Simulation summary

Compound	Symmetry	Case	expt.	Functional	Remark	Result
amorphous SiO2 with 4.1 OH per nm²	-	reaction [C6H4N3]* + MoO2Cl2 → Cl* + [C6H4N3]MoO2Cl at a full inhibitor layer of benzotriazole (bound by benzotriazole + OH* → C6H4N3* + H2O; 2.1 per nm²), less one molecule per cell,, 1.45 nm² cell, gas at 10 Pa	-	transition-state theory on HSE06-D3(BJ)//r2SCAN+rVV10	not checked against measurements; an unconfirmed saddle; one patch of a glass that a learned potential made; the reference layer relaxed to a lower form; the separated products may be too high; the slab has a lower form; with estimated vibrations	log10(net TOF / s⁻¹) at 250 °C, without competing reactions -7.1; log10(net TOF / s⁻¹) at 400 °C, without competing reactions -5.6; log10(net TOF / s⁻¹) at 550 °C, without competing reactions -4.6
beta-trisilicon tetranitride	-	substitutional Mg impurity at the Si site paired with a N vacancy ($\mathrm{Mg_{Si}}$–$\mathrm{V_{N}}$), on the N site with 3 Si neighbours at a mean 1.73 Å, net spin 0 μB at charge +1 and 1 μB at charge 0	-	DD-r2SCAN + one-dimensional multiphonon theory with HSE06 coupling	one charge is never the lowest (negative U); from an extrapolated curve; other routes probably dominate; depends on where the coupling is taken; such values missed their lab check badly, and real capture can be far faster	direct multiphonon-emission cross section for conduction-band electron capture at 300 K, q = +1 2.7e-24 cm²
gaseous Y(OtBu)3	-	-	-	PBE0-D3(BJ)	-	magnitude of the dipole moment 0.10 D; E$_{HOMO}$ -7.08 eV; computed HOMO-LUMO energy gap 5.69 eV; zero-point correction 983.6 kJ/mol; standard molar entropy at 298 K 696 J/(mol K); harmonic IR peak position of the most intense band 1048 cm^-1
bare Ru(0001) surface	-	reaction C2H5S* → C2H4 + SH* at a full inhibitor layer of ethanethiol (bound by EtSH → C2H5S* + ½ H2; 6.3 per nm²), 1.57 nm² cell	-	r2SCAN+rVV10	-	final-state (FS) bond length of the new H–S bond 1.36 angstrom
oxygen interstitial (O_i) in amorphous In-Zn oxide with In:Zn = 1:5	-	at a site where it rests at charge 0 as a peroxide ion, with O bonded to Zn at 1.99 Å, Zn at 2.01 Å, Zn at 2.30 Å, and O bonded to Zn at 1.96 Å, Zn at 2.05 Å, Fermi level at the conduction band minimum, against ½O2	-	HISS	a learned potential made the glass; not checked against measurements, and a related check on crystals missed; one site in one model	formation energy of the defect in the 0 charge state 0.70 eV; formation energy of the defect in the -2 charge state -0.81 eV
a-InGaZnO$_{4}$ at a low density of 5.53 g/cm³	-	In atom (bonded to 5 O at 2.05 to 2.22 Å) (the lower in coupling of 2 such), defect-free, quenched sample 1	-	HSE06 on r2SCAN geometries	such values missed their lab check, which had only other elements; a learned potential made the glass	QCC C_Q for In-115 -214 MHz
gas-phase electron-impact dissociative ionization Bi(SH) + e⁻ → SH⁺ + Bi + 2e⁻	-	-	-	r2SCAN-D4//ωB97X-D3(BJ)	not checked against measurements	thermochemical onset at 0 K 12.68 eV
Bi$_{3}$Ba$_{4}$	I-43d, cubic	-	a = 10.55 Å (single crystal, single-crystal X-ray diffraction)	r2SCAN	without dispersion, so weakly bound layers or chains may lie too far apart	lattice parameter a 10.680 angstrom
gas-phase reaction RhCp(CO)2 + H2 → RhH(CO)2 + CpH	-	-	-	ωB97M-V//PBE0-D3(BJ)	not checked against measurements; the saddle lies below the separated products; oxidative addition wasn't searched	one-step enthalpic barrier at 298 K, measured from the isolated reactants 153.9 kJ/mol; activation Gibbs energy ΔG‡ at 298 K and 1 bar for a single step, with separated reactants as the zero of energy 187 kJ/mol; activation Gibbs energy ΔG‡ at 500 K and 1 bar for a single step, with separated reactants as the zero of energy 211 kJ/mol; activation Gibbs energy ΔG‡ at 700 K and 1 bar for a single step, with separated reactants as the zero of energy 236 kJ/mol
amorphous In-Ga-Zn-O (In:Ga:Zn = 1:2:1)	-	O atom (bonded to 2 In, 1 Ga and 1 Zn at 1.87 to 2.48 Å), defect-free, quenched sample 1	-	r2SCAN with semicore states	such values missed their lab check; a learned potential made the glass	¹⁷O quadrupole coupling constant (C_Q) 3.36 MHz
[Ga(NH$_{3}$)$_{2}$(H$_{2}$O)$_{4}$]³⁺ dissolved in water	-	octahedral, singlet	-	B3LYP-D4/C-PCM with no outer waters	-	harmonic wavenumber of the highest-frequency mode 3793 cm^-1
the gas-phase dissociative electron attachment e⁻ + TaMe3 → TaMe2 + CH3⁻	-	-	-	ωB97M-V//ωB97X-D3(BJ)	not checked against measurements; a ground state's spin is unsure; spin-contaminated	thermochemical onset at 0 K 3.06 eV